Computed values

compound & space group & system & functional & result & observed \\
\hline
monoclinic calcium metavanadate & C2/m, monoclinic & C dopant on an O site (site 3 of 3), 1 in 18 & r2SCAN meta-GGA & length of lattice vector a 10.16 Å; b 3.636 Å; cell parameter along the c axis 7.171 Å; mean nearest-neighbor distance d_NN of the dopant site 1.876 Å; relative variation of the volume per atom 0.919 % & - \\
cubic AcOH & F-43m, cubic & - & r2SCAN meta-GGA & length of lattice vector a 5.901 Å & - \\
monoclinic strontium triarsenide & C2/m, monoclinic & P dopant on an As site (3-fold site), 1 in 48 & r2SCAN meta-GGA & length of lattice vector a 9.647 Å; b 7.714 Å; cell parameter along the c axis 5.931 Å; doped-site bond distance d_avg, averaged over the 3 nearest neighbours 2.346 Å; relative variation of the volume per atom -0.274 % & - \\
cotunnite-type calcium fluoride & - & - & HSE06 hybrid DFT & length of lattice vector a 5.960 Å; b 3.607 Å; cell parameter along the c axis 7.016 Å & a = 6.018, b = 3.614, c = 7.023 Å (single crystal, single-crystal X-ray diffraction, on the paper's own axes) \\